As measured, Cu3SbSe4 (I-42m) has a volume of 22.59 Å³/atom (diffraction). r²SCAN gives Cu3SbSe4 (Pmm2) an average volume per atom of 22.9 Å³ per atom.
PET-OMat-S (machine-learned potential) gives Pt_Fe in FeCo₂Ga (Fm3̄m) (1/8 substitution) an energy of substitution of 0.61 eV.
r²SCAN gives NbPd (P4/mmm) a lattice parameter along the a axis of 2.799 Å, a length of lattice vector c of 4.110 Å, a density of 10.28 g cm⁻³, a mean NN distance of 2.799 Å and a smallest interatomic separation of 2.799 Å.
PBEsol predicts that Pd_Ir (next to 12 Ir) in MoIr₇ (Fm3̄m) (1/28 substitution) has an energy of substitution of 0.29 eV.
SevenNet-l3i5 (machine-learned potential) predicts that Ni substituting for Co (6-fold site) in Hf4Co7Ge6 (Im-3m) (1 in 14) has an energy of substitution of -0.17 eV.
PBEsol gives the (110) ZrTiPdIn surface (P4mm) (8.5 Å slab) a work function Φ of 4.05 eV.
r²SCAN predicts that a neutral Zr vacancy (site 1 of 2) in Zr2MoN3 (C2/m) (36-atom cell) has a mean radial displacement of the defect's first coordination shell (positive outward) of 0.093 Å and a maximum host-atom displacement of 0.114 Å.
r2SCAN+D3(BJ)-ATM+SOC gives the (100) BaCu₂GaS₄ surface (I4̄2m) (15.8 Å slab) (remark: doubtful: the cell's symmetry or starting geometry may have kept it from a lower structure) a work function Φ of 5.35 eV.
HISS gives LaPdSn (P-62m) a computed band gap E_g of 0.00 eV.
PBEsol predicts that Pu (Fddd) has a N(E) within ~0.2 eV of E_F of 1.984 states/eV per atom and an avg. Fermi velocity v_F of 2.512 10⁵ m/s.
r²SCAN predicts that the (001) surface of Au6Cu5 (Immm) (11.8 Å film) has a surface energy of 1.18 J m⁻².
PET-OMAD-S (machine-learned potential) predicts that Sn₂Si₇C (R3m) has a heat of formation of 0.22 eV per atom.
r²SCAN predicts that Co3Cu3Al8 (P-1) has a lattice parameter along the a axis of 4.048 Å, a lattice constant b of 6.388 Å and a length of lattice vector c of 8.126 Å.
MACE-MPA-0 (machine-learned potential) predicts that neutral V_Y in Y₂IrNiAl (Imm2) (30-atom simulation cell, with respect to the elemental phases) has a formation energy of 2.79 eV.
r2SCAN+D3(BJ)-ATM gives the (11-20) surface of RbTlS (P3m1) (6.4 Å film) a CBM depth below vacuum of 2.15 eV.
rVV10 gives a sheet of TaSnPt₂Se₈ (Pm) (2-layer-thick film) a N(E) within ~0.2 eV of E_F of 0.274 states/eV per atom.
RS-DDH predicts that Ge_O in zircon-type GdVO₄ (1/24 substitution) has a computed occupied-unoccupied gap of 1.945 eV, a net spin magnetisation per cell of 44 μ_B and a maximum local spin moment of 6.945 μ_B.
r²SCAN gives HfTi₂Ir₂PdZnIn₂ (Amm2) a density of 11.47 g cm⁻³, a mean NN distance of 2.625 Å, a lattice parameter along the a axis of 3.130 Å, a lattice constant b of 13.19 Å, a length of lattice vector c of 7.431 Å and an average distance between Ti and its 13 nearest neighbours of 2.953 Å.
r²SCAN gives Fe₅Sb₄ (I4/m) a N(E) within ~0.4 eV of E_F of 0.696 states/eV per atom, a degree of spin polarisation around E_F of -36.59 % and a maximum local spin moment of 2.632 μ_B.
LDA predicts that Mg_Sr in SrO₂ (Cmcm) (doped with 25% magnesium) has a computed largest gap near E_F of 2.657 eV and a computed occupied-unoccupied gap of 2.657 eV.
rVV10 predicts that CaGe₃S₄ (Pm) has a heat of formation of -0.89 eV per atom.
HSEsol predicts that MnFe₂ZnN (P4/mmm) has an average volume per atom of 11.4 Å³ per atom.
OFR2 predicts that neutral V_Mg in CaMg₆Y₂ (P3̄1m) (supercell of 54 atoms) has a N(E) within ~0.4 eV of E_F of 0.885 states/eV per atom.
HSE06 predicts that BaCu₂O₂ (I4₁/amd) has a computed largest gap near E_F of 2.609 eV and a computed occupied-unoccupied gap of 2.609 eV.
vdW-DF3-opt2 predicts that a (110) film of La₈PtAu₂ (roughly 10 angstroms thick, using the ordered phase's crystallographic axes, outermost lanthanum atoms replaced by yttrium) has a work function Φ of 3.22 eV.
r²SCAN predicts that Cd substituting for Zn in Zn3Ga5 (R-3m) (1 in 12) has an energy of substitution of 0.16 eV.
HSE06 gives Nb2V2B3 (C2/m) a computed band gap E_g of 0.00 eV.
vdW-DF3-opt1 gives Al_Zn in Pd₈Zn₂P (P4/mmm) (1/8 substitution) a N(E) within ~0.4 eV of E_F of 0.676 states/eV per atom.
r²SCAN predicts that Fe substituting for Ti in L12 TiPt3 (Pm-3m) (1 in 8) has a lattice parameter along the a axis of 3.916 Å, an average of the 12 shortest interatomic distances from the doping site of 2.779 Å and a per-atom volume change ΔV/V_0 of -0.369 %.
PBEsol gives La₂MnGaO₆ (R3̄) a net spin moment of 0.40 Bohr magnetons per atom.
LDA gives the (112̄0) YPtP surface (P6̄m2) (10.2 Å slab) a N(E) within ~0.2 eV of E_F of 0.353 states/eV per atom.
vdW-DF-cx predicts that Si substituting for In in InGaSb2 (C222) (1 in 8) (remark: doubtful: it includes the strain energy of another functional's geometry) has an energy of substitution of 0.88 eV.